Calculations on TlInS2-III (P63/mmc) with HSE yield a calculated smallest direct gap of 2.01 eV and a calculated electronic band gap Eg with SOC included of 0.75 eV. Experimentally, TlInS2 (C2/c) has a band gap of 2.2 eV (indirect). Experimentally, TlInS2 (layered, C2/c) has a smallest direct gap of 2.58 eV (10 K, absorption and reflection spectroscopy). Calculations on B2 MgLi with r²SCAN yield a net spin moment of 0.00 μB/atom. With r²SCAN, we obtain for Ag4Si (I4/m) a formation energy per atom of 0.17 eV per atom. With r2SCAN+rVV10, we obtain for the monoclinic gallium(III) selenide (021) surface a surface energy σ of 0.61 J/m2. Calculations on GaRh4Si3 (R3) with r²SCAN yield a crystallographic density Dx of 8.89 g/cm³, a signed distance to the hull of all other phases (positive above) of 43 meV/atom, an E_coh of 5.60 eV per atom and an electronic density of states at the Fermi level N(EF) of 0.58 per eV per atom. With r²SCAN, we obtain for ZnAu3Pd4 (I4/mmm) a net spin moment of 0.00 μB/atom. With r2SCAN+rVV10, we obtain for the BiLaSr2O6 (11-1) surface (P2_1/c) (remark: from the mean of two faces 1.0 eV apart) an ionization potential (semilocal DFT) of 4.80 eV and a semi-local DFT electron affinity (EA) of 2.27 eV. With RPBE, we obtain for the (101) surface of ZrGe (Pnma) (slab: large) an adsorption energy of OH calculated with the RPBE functional of -2.119 eV.